Computed values

| compound | symmetry | system | experiment | theory | remark | result |
|---|---|---|---|---|---|---|
| tetragonal PbGe4SiN8 | I-4 | -0.8% uniaxial strain along [001] | - | hybrid DFT (HSE06) | - | calculated band gap 2.73 eV |
| beta-BaCu2S2 | - | +0.75% uniaxial strain along [110] | - | vdW-DF-cx | - | strain energy per atom 0.306 meV/atom; longitudinal stress in uniaxial tension (+) or compression (−) 0.651 GPa |
| monoclinic Co3Ni8 | C2/m | - | - | PBEsol+DMFT | - | maximum long-time d-shell magnetic moment in the paramagnetic phase 1.165 μB; largest equal-time local magnetic moment of any d shell 1.716 μB; quasiparticle mass enhancement 1/Z 2.418 |
| tetragonal Hf2Ge | I4/mcm | -3% uniaxial strain along [110] | unstrained Hf2Ge (I4/mcm): band gap 0 eV (metallic, no gap) | WC | - | calculated band gap 0.00 eV |
| trigonal Ti3Si5C8 | P3m1 | -1% biaxial strain in the (11-20) plane | - | hybrid DFT (HSE06) | - | calculated band gap 1.51 eV |
| As4SO7 | P-1 | at 4.5 GPa | - | rev-vdW-DF2 | - | hole effective mass mh* harmonically averaged over directions 1.021 m₀ |
| tetragonal TaIr2In | P4/mmm | - | - | DFT (r2SCAN) | - | calculated band gap 0.00 eV |
| trigonal Hf2Mn4Al3 | P-3m1 | on the lattice of Ti2Mn4Al3 | - | DFT (PBEsol) | - | ⟨dNN⟩ 2.399 angstrom; average of the 14 shortest interatomic distances from the Hf site 2.723 angstrom |
| monoclinic CoFe8Ni3 | P2/m | on the lattice of CoFe8Pt3 | - | DFT (PBEsol) | - | density of states within about 0.4 eV of the Fermi energy 1.108 states/eV per atom; spin polarisation of the electronic states near the Fermi level -58.21 %; maximum site-projected spin moment 2.755 μB |
| C16H11BrO | P1 | - | - | r2SCAN+rVV10 | - | hole effective mass mh* harmonically averaged over directions 2.559 m₀ |
| Pt5Ni | P4/mmm | spins alternating (100) planes | - | DFT (LDA) | doubtful | magnetic moment 0.05 μ_B/atom |
| Ga3BP4 | I-42m | - | - | PBEsol+D3(BJ) | - | hole effective mass mh* harmonically averaged over directions 0.254 m₀ |
| monoclinic Mn2FePtNi8 | Cm | - | - | PBEsol+DMFT | - | maximum long-time d-shell magnetic moment in the paramagnetic phase 3.478 μB; largest equal-time local magnetic moment of any d shell 3.650 μB |
| cubic MnRhCoAl | F-43m | - | - | MACE-MPA-0 (machine-learned potential) | - | average volume per atom 12.9 Å³/atom |
| TiV2MoO6 | R3 | - | - | DFT (LDA) | - | magnetic moment 0.20 μ_B/atom |
| triclinic LaNa2BiS4 | P-1 | -2% uniaxial strain along [001] | - | MACE-MPA-0 (machine-learned potential) | - | strain energy per atom 1.545 meV/atom; longitudinal stress in uniaxial tension (+) or compression (−) -1.022 GPa |